When δ-TaN in Fm-3m is calculated with DFT-PBE, the volume is 10.8 Å^3/atom. As measured, TaN (P6/mmm) has a volume of 11.28 Å³/atom (diffraction). We ran r2SCAN+rVV10 on 3R beta-In$_{2}$Se$_{3}$ (remark: doubtful: it includes the strain energy of another functional's geometry) and found that its formation enthalpy is -0.65 eV per atom. Experimentally, In2Se3 (hexagonal) has a formation enthalpy of -343 kJ/mol. We ran GFN1-xTB (tight binding) on In3GaN4 in Pm (+2.4% shear strain between [010] and [100]) and found that its min. optical phonon freq. at Γ (imag. as negative) is 67.40 1/cm. We ran PW91 on CdCl2 in R-3m (+3% biaxial strain in the (0001) plane) and found that its calculated E$_{g}$ is 3.16 eV. As measured, unstrained CdCl2 (R-3m) has a band gap of 6.4 eV (single crystal, near-normal-incidence reflectance). We ran DFT-PBEsol on HfWO5 in Amm2 and found that its density is 7.480 g cm⁻³, its mean distance to the closest neighbouring atom is 1.908 angstrom, its lattice parameter a is 3.841 angstrom, its lattice constant b is 3.844 angstrom, its length of lattice vector c is 13.30 angstrom and its average distance from the Hf site to its 5 nearest neighbors is 2.026 angstrom. When NaH$_{4}$N$_{3}$C$_{3}$O$_{4}$ in P$\bar{1}$, no. 2 (-2% uniaxial strain along [001]) is calculated with PET-MAD-S 1.6+D3(BJ) (machine-learned potential), the strain energy E$_{s}$ is 0.972 meV per atom and the applied uniaxial stress (σ > 0 for tension) is -1.645 GPa. When Sn$_{5}$SeTe$_{4}$ in R$\bar{3}$m, no. 166 is calculated with DFT-PBEsol, the lattice parameter a is 4.401 angstrom, the length of lattice vector c is 53.77 angstrom, the density is 6.533 g cm⁻³, the mean distance to the closest neighbouring atom is 3.096 angstrom, the shortest bond length from Sn to its first coordination sphere is 3.000 angstrom and the d$_{max}$ from Sn to its first coordination shell is 3.141 angstrom. When Sn$_{7}$Si in P3m1, no. 156 is calculated with PET-OMAD-S (machine-learned potential), the single-crystal elastic constant C44 is 16.52 GPa, the Voigt-Reuss-Hill Poisson ratio ν$_{VRH}$ is 0.309, the Vickers hardness (empirical model) is 2.859 GPa, the isotropic aggregate V$_{P}$ is 3.542 km s⁻¹, the transverse sound velocity v$_{t}$ of the polycrystalline aggregate is 1.864 km s⁻¹ and the elastic Debye temperature θ$_{D}$ is 194.0 K. We ran DFT (LDA) on rock-salt InAs in Fm-3m (+1.6% uniaxial strain along [110]) and found that its electronic density of states near the Fermi level (within about 0.2 eV) is 0.564 states/eV per atom and its average v$_{F}$ is 8.431 10⁵ m/s. We ran rev-vdW-DF2 on PbWS2Se2 in P2/m (+1.6% uniaxial strain along [001], other dimensions held) and found that its strain energy E$_{s}$ is 1.766 meV per atom and its applied uniaxial stress (σ > 0 for tension) is 1.515 GPa. When SrZnMnF$_{7}$ in C2, no. 5 is calculated with PBE+U, the maximum local spin moment is 3.830 μB. We ran DFT (LDA) on RuLaBa2O6 in P-1 and found that its maximum local spin moment is 1.867 μB. In the lab, it shows an ordered moment of 1.96 μB (powder, for Ru, neutron diffraction). We ran DFT-PBEsol on Pb$_{2}$ZrTiO$_{6}$ in P4/mmm, no. 123 and found that its volume is 13.2 Å^3/atom. When CaFe2P2 in I4/mmm is calculated with DFT-PBEsol, the formation enthalpy is -0.97 eV per atom. We ran DFT-r2SCAN on Ni$_{2}$PCl in P3m1, no. 156 and found that its electronic density of states near the Fermi level (within about 0.2 eV) is 0.911 states/eV per atom, its spin polarization near the Fermi level is -67.84 % and its maximum local spin moment is 0.800 μB. We ran DFT-PBEsol on a sheet of Ge2SSe and found that its ionization potential (IP) is 4.41 eV. We ran WC on YGa$_{3}$ in Pm$\bar{3}$m, no. 221 and found that its calculated E$_{g}$ is 0.00 eV. When GeTiO$_{4}$ in P312, no. 149 (+0.5% biaxial strain in the (0001) plane) is calculated with DFT-PBEsol (remark: doubtful), the hole effective mass m$_{h}$* harmonically averaged over directions is 2.465 mₑ. When HfTiCSi in Pmn21 (+2.4% biaxial strain in the (001) plane) is calculated with SCAN, the electronic density of states near the Fermi level (within about 0.2 eV) is 0.442 states/eV per atom, the strain energy E$_{s}$ is 15.66 meV per atom and the average in-plane stress (tensile positive) is 6.911 GPa. We ran DFT-PBEsol on a sheet of GeSSe (-1.6% biaxial strain in its plane) and found that its strain energy E$_{s}$ is 5.762 meV per atom. When In$_{2}$Ga$_{3}$As$_{5}$ in R3m, no. 160 is calculated with DFT-PBEsol, the lattice parameter a is 4.125 angstrom, the length of lattice vector c is 50.67 angstrom, the density is 5.426 g cm⁻³, the mean distance to the closest neighbouring atom is 2.486 angstrom, the shortest bond length from In to its first coordination sphere is 2.579 angstrom and the d$_{max}$ from In to its first coordination shell is 2.632 angstrom. When WMoGe2Si2 in Cm (+1% biaxial strain in the (001) plane) is calculated with PET-OMat-S (machine-learned potential), the volume is 14.7 Å^3/atom. When TaNbCo$_{6}$ in P$\bar{6}$m2, no. 187 (-1.2% biaxial strain in the (0001) plane) is calculated with DFT-PBEsol, the volume is 11.4 Å^3/atom. When InAlO$_{3}$ in R3c, no. 161 is calculated with DFT-PBEsol, the lattice parameter a is 5.153 angstrom, the length of lattice vector c is 13.37 angstrom, the density is 6.148 g cm⁻³, the mean distance to the closest neighbouring atom is 1.938 angstrom, the shortest bond length from Al to its first coordination sphere is 1.898 angstrom and the d$_{max}$ from Al to its first coordination shell is 1.990 angstrom. When Ir$_{3}$Al in Pm$\bar{3}$m, no. 221 is calculated with rev-vdW-DF2, the calculated E$_{g}$ is 0.00 eV. When Mn$_{3}$PtO in P$\bar{4}$m2, no. 115 is calculated with DFT-PBEsol, the volume is 11.9 Å^3/atom. We ran EAM (force field) on Fe$_{7}$PtPd$_{6}$ in P4/mmm, no. 123 (-0.75% biaxial strain in the (001) plane) and found that its strain energy E$_{s}$ is 0.646 meV per atom and its average in-plane stress (tensile positive) is -1.045 GPa. When Ga$_{3}$AsSb$_{2}$ in P3m1, no. 156 is calculated with DFT-PBE, the lattice parameter a is 4.292 angstrom, the length of lattice vector c is 10.50 angstrom, the density is 5.228 g cm⁻³ and the mean distance to the closest neighbouring atom is 2.588 angstrom. When CrHfCN in R3m, no. 160 is calculated with SevenNet-l3i5 (machine-learned potential) (remark: not the ground state), the bulk elastic modulus is 235 GPa. When Pb2HfSnO6 in P4/mmm is calculated with DFT-PBE, the CBM effective mass is 0.31 mₑ. When MgAu$_{6}$Zn in P4/mmm, no. 123 is calculated with PET-OMAD-S (machine-learned potential), the min. optical phonon freq. at Γ (imag. as negative) is 50.83 1/cm. We ran PET-MAD-S 1.6 (machine-learned potential) on In$_{2}$GaAlN$_{4}$ in P3m1, no. 156 and found that its formation enthalpy is -0.54 eV per atom.